Computed values

| Formula | Space group | System | Functional | Remark | Result | lab value |
|---|---|---|---|---|---|---|
| YSiGeTaO8 | I-4m2 | - | DFT (LDA) | - | calculated VBM–CBM gap 3.6 eV | - |
| Pt7NiGeSi7 | Pm | - | DFT-PBE | - | mean atomic volume 15 Å³ per atom | - |
| Ga4SbAs2P | P-42m | - | PBE+D3(BJ) | doubtful: it includes the strain energy of another functional's geometry | E_f -0.3 eV atom⁻¹ | - |
| tungsten disulfide | - | atomically thin sheet | DFT-r2SCAN | - | ionization potential (IP) 5.9 eV | - |
| Pd2GeSi | Pmc21 | - | PET-OMat-S (machine-learned potential) | - | mean atomic volume 16 Å³ per atom | - |
| MgZn2O3 | P-3m1 | - | PBE+D4 | - | static k value 21 | - |
| zinc metastannate | C2/m | +0.8% equibiaxial strain in (100) | PET-OMat-S (machine-learned potential) | - | mean atomic volume 13 Å³ per atom | - |
| MoSi | Cmmm | - | DFT-PBE | - | mass per unit volume 7.112 g/cm³; avg. NN distance r_NN 2.534 Å; length of lattice vector a 3.287 Å; b 4.568 Å; lattice constant c 3.857 Å; average of the 12 shortest interatomic distances from the Mo site 2.779 Å | - |
| GeSi2O6 | C222 | +3% uniaxial strain along [010] | CHGNet 0.3.0 (machine-learned potential) | - | mean atomic volume 15 Å³ per atom | - |
| CuH4CoO4 | P-1 | - | rVV10 | - | mean atomic volume 8 Å³ per atom | - |
| Y3Sc2InN6 | Pm | - | PET-MAD-S 1.6+D3(BJ) (machine-learned potential) | - | mean atomic volume 13 Å³ per atom | - |
| SbB2As3 | P-6m2 | - | PBE+D3(BJ) | - | mean atomic volume 21 Å³ per atom | - |
| ZrTaNb2N4 | Pmm2 | +2.4% equibiaxial strain in (001) | SevenNet-l3i5 (machine-learned potential) | - | mean atomic volume 11 Å³ per atom | - |
| SnGeSi6 | P-42m | - | WC | - | calculated direct band gap 0.146 eV | - |
| SnMgSTe | R3m | -1% equibiaxial strain in (0001) | r2SCAN+rVV10 | - | calculated direct band gap 1.203 eV | - |
| KCo2SnF9 | C2/c | - | PBE+U | - | mean atomic volume 14 Å³ per atom | - |
| GeSi3O8 | C2/m | -1.5% equibiaxial strain in (100) | DFT-PBEsol | - | mean atomic volume 8 Å³ per atom | - |
| CoAg3Cu2 | P4mm | at a pressure of 3 GPa | DFT-PBE | - | length of lattice vector a 2.783 Å; lattice constant c 11.14 Å; mass per unit volume 9.803 g/cm³; avg. NN distance r_NN 2.613 Å; shortest Co–neighbor distance in the first coordination shell 2.477 Å; first-shell Co bond distance (max.) 3.041 Å | - |
| CsLiClBr | R3m | - | DFT-PBE | without LO-TO splitting | top zone-centre optical mode 234 cm^-1 | - |
| ε-TiH2 | I4/mmm | - | MACE-MPA-0 (machine-learned potential) | doubtful: it relaxed to a cell whose proportions differ from the given one's by over 8% | mean atomic volume 7 Å³ per atom | volume 7.25 Å³/atom (diffraction) |
| PtCd2Zn | P4/mmm | +2% [001] uniaxial strain | DFT (LDA) | - | mean atomic volume 17 Å³ per atom | - |
| SiCO4 | Cmmm | at a pressure of 10 GPa | MACE-MPA-0+D3(BJ) (machine-learned potential) | doubtful: it relaxed to a cell whose proportions differ from the given one's by over 8% | mean atomic volume 7 Å³ per atom | - |
| SnZnSi2O6 | C2/c | +1.5% biaxial strain in the (100) plane | DFT-r2SCAN | - | strain-induced change in total energy 1.911 meV atom⁻¹; avg. in-plane stress (+ = tension) 1.753 GPa | - |
| Ag2Ti8CrO19 | C2/m | - | PBE+U | - | E_f -3.0 eV atom⁻¹ | - |